Computed values

With DFT (r2SCAN), we obtain for BaLaAl6 in Pmma a largest atom-resolved magnetic moment of 0.04 μB, a spontaneous magnetization of 0.02 T and a magnitude of the spin polarization at the Fermi level of 3 %.
Calculations on κ-Co3AlC in Pm-3m with DFT (r2SCAN) yield a largest atom-resolved magnetic moment of 0.99 μB, a spontaneous magnetization of 0.65 T, a magnitude of the spin polarization at the Fermi level of 5 % and an energy advantage of parallel spin alignment over the best alternative arrangement of 19 meV per magnetic atom.
Calculations on trigonal LiUTe$_{2}$ in P$\bar{3}$m1, No. 164 with r2SCAN+rVV10 (remark: the magnetic order is undecided) yield a largest atom-resolved magnetic moment of 2.68 μB, a spontaneous magnetization of 0.30 T, a magnitude of the spin polarization at the Fermi level of 100 % and an energy advantage of parallel spin alignment over the best alternative arrangement of 3 meV per magnetic atom.
Calculations on hexagonal Ni$_{3}$SnTe$_{2}$ in P6$_{3}$/mmc, No. 194 with DFT (r2SCAN) yield a largest atom-resolved magnetic moment of 0.58 μB, a spontaneous magnetization of 0.00 T, a magnitude of the spin polarization at the Fermi level of 0.0 % and an energy advantage of parallel spin alignment over the best alternative arrangement of -21 meV per magnetic atom.
Calculations on trigonal NiTiNbSe$_{6}$ in P3m1, No. 156 with r2SCAN+rVV10 (remark: the magnetic order is undecided) yield a largest atom-resolved magnetic moment of 0.08 μB, a spontaneous magnetization of 0.01 T, a magnitude of the spin polarization at the Fermi level of 10 % and an energy advantage of parallel spin alignment over the best alternative arrangement of 0.5 meV per magnetic atom.
Calculations on rhombohedral V$_{2}$CN in R$\bar{3}$m, No. 166 with r2SCAN+rVV10 yield a largest atom-resolved magnetic moment of 0.39 μB, a spontaneous magnetization of 0.00 T, a magnitude of the spin polarization at the Fermi level of 0.0 % and an energy advantage of parallel spin alignment over the best alternative arrangement of -3 meV per magnetic atom.
With DFT (r2SCAN), we obtain for orthorhombic EuRu$_{2}$C$_{2}$ in Fddd, No. 70 a largest atom-resolved magnetic moment of 6.70 μB, a spontaneous magnetization of 1.16 T, a magnitude of the spin polarization at the Fermi level of 42 % and an energy advantage of parallel spin alignment over the best alternative arrangement of 5 meV per magnetic atom.
Calculations on monoclinic RbCoS$_{2}$ in C2/c, No. 15 with r2SCAN+rVV10 yield a largest atom-resolved magnetic moment of 2.39 μB, a spontaneous magnetization of 0.12 T and an energy advantage of parallel spin alignment over the best alternative arrangement of -97 meV per magnetic atom.
With DFT (r2SCAN), we obtain for orthorhombic La$_{2}$CuGaSi in Imm2, No. 44 (remark: the magnetic order is undecided) a largest atom-resolved magnetic moment of 0.15 μB, a spontaneous magnetization of 0.09 T, a magnitude of the spin polarization at the Fermi level of 21 % and an energy advantage of parallel spin alignment over the best alternative arrangement of 10 meV per magnetic atom.
In experiments on Co2TiSn (Fm-3m), the ordered moment is 1.03 μB (for Co, Moment per Co) and the saturation moment per atom is 0.472 μB (Heusler, L2_1). With DFT (r2SCAN), we obtain for Heusler Co$_{2}$TiSn a largest atom-resolved magnetic moment of 1.25 μB, a spontaneous magnetization of 0.42 T, a magnitude of the spin polarization at the Fermi level of 100 % and an energy advantage of parallel spin alignment over the best alternative arrangement of 123 meV per magnetic atom.
Calculations on tetragonal NiOsIr$_{2}$ in I$\bar{4}$m2, No. 119 with DFT (r2SCAN) yield a largest atom-resolved magnetic moment of 0.45 μB, a spontaneous magnetization of 0.16 T, a magnitude of the spin polarization at the Fermi level of 17 % and an energy advantage of parallel spin alignment over the best alternative arrangement of 8 meV per magnetic atom.
Calculations on orthorhombic ZrCo$_{2}$SiC in Cmcm, No. 63 with DFT (r2SCAN) yield a largest atom-resolved magnetic moment of 0.67 μB, a spontaneous magnetization of 0.00 T, a magnitude of the spin polarization at the Fermi level of 0.0 % and an energy advantage of parallel spin alignment over the best alternative arrangement of -24.3 meV per magnetic atom.
When GdCo3 (phase not stated) is measured, the saturation moment per atom is 0.55 μB (4.2 K, crystalline compound). Calculations on GdCo3 in C2/m with DFT (r2SCAN) yield a largest atom-resolved magnetic moment of 7.35 μB, a spontaneous magnetization of 0.60 T, a magnitude of the spin polarization at the Fermi level of 52 % and an energy advantage of parallel spin alignment over the best alternative arrangement of -85 meV per magnetic atom.
Measurements on Li2CuO2 (Immm) find an ordered moment of 0.92 μB (for Cu, very low temperature). With DFT (r2SCAN), we obtain for orthorhombic lithium cuprate in Immm, No. 71 a largest atom-resolved magnetic moment of 0.63 μB.
With DFT (r2SCAN), we obtain for EuAlF5 in C2/m (remark: the magnetic order is undecided) a largest atom-resolved magnetic moment of 6.82 μB, a spontaneous magnetization of 0.96 T and an energy advantage of parallel spin alignment over the best alternative arrangement of 0.0 meV per magnetic atom.
Calculations on Rb2Sr6Pd in P-3m1 with r2SCAN+rVV10 yield a largest atom-resolved magnetic moment of 0.06 μB and a spontaneous magnetization of 0.01 T.
Experimentally, UAsS (P4/nmm) has an ordered moment of 1.24 μB (for U, 4 K, neutron powder diffraction) and a saturation moment per atom of 0.39 μB (4.2 K, spontaneous moment from easy-axis magnetisation). Calculations on tetragonal UAsS in P4/nmm, No. 129 with DFT (r2SCAN) (remark: the magnetic order is undecided) yield a largest atom-resolved magnetic moment of 2.39 μB, a spontaneous magnetization of 0.49 T, a magnitude of the spin polarization at the Fermi level of 72 % and an energy advantage of parallel spin alignment over the best alternative arrangement of 1 meV per magnetic atom.
Calculations on rhombohedral Ni$_{6}$Co$_{3}$S$_{8}$ in R$\bar{3}$m, No. 166 with DFT (PBE) yield a largest atom-resolved magnetic moment of 0.86 μB, a spontaneous magnetization of 0.06 T, a magnitude of the spin polarization at the Fermi level of 29 % and an energy advantage of parallel spin alignment over the best alternative arrangement of 18 meV per magnetic atom.
With r2SCAN+rVV10, we obtain for rhombohedral TaSeS in R3m, No. 160 (remark: the magnetic order is undecided) a largest atom-resolved magnetic moment of 0.32 μB, a spontaneous magnetization of 0.13 T, a magnitude of the spin polarization at the Fermi level of 48 % and an energy advantage of parallel spin alignment over the best alternative arrangement of 0.6 meV per magnetic atom.
With DFT (r2SCAN), we obtain for hexagonal KZr$_{4}$Se$_{5}$ in P6$_{3}$/mmc, No. 194 a largest atom-resolved magnetic moment of 0.11 μB, a spontaneous magnetization of 0.03 T, a magnitude of the spin polarization at the Fermi level of 55 % and an energy advantage of parallel spin alignment over the best alternative arrangement of 1 meV per magnetic atom.
With DFT (r2SCAN), we obtain for CeSF in P4/nmm (remark: the magnetic order is undecided) a largest atom-resolved magnetic moment of 0.96 μB, a spontaneous magnetization of 0.21 T and an energy advantage of parallel spin alignment over the best alternative arrangement of 0.0 meV per magnetic atom.
With DFT (r2SCAN), we obtain for La2CuSi2 in Cmcm a largest atom-resolved magnetic moment of 0.11 μB, a spontaneous magnetization of 0.06 T, a magnitude of the spin polarization at the Fermi level of 5 % and an energy advantage of parallel spin alignment over the best alternative arrangement of 11.7 meV per magnetic atom.
Calculations on tetragonal MgCo$_{2}$P$_{2}$ in I4/mmm, No. 139 with DFT (r2SCAN) (remark: the magnetic order is undecided) yield a largest atom-resolved magnetic moment of 0.59 μB, a spontaneous magnetization of 0.00 T, a magnitude of the spin polarization at the Fermi level of 0.0 % and an energy advantage of parallel spin alignment over the best alternative arrangement of -2 meV per magnetic atom.
With DFT (PBE), we obtain for L21 Ni$_{2}$MnGe a largest atom-resolved magnetic moment of 3.36 μB, a spontaneous magnetization of 0.94 T, a magnitude of the spin polarization at the Fermi level of 23 % and an energy advantage of parallel spin alignment over the best alternative arrangement of 44 meV per magnetic atom.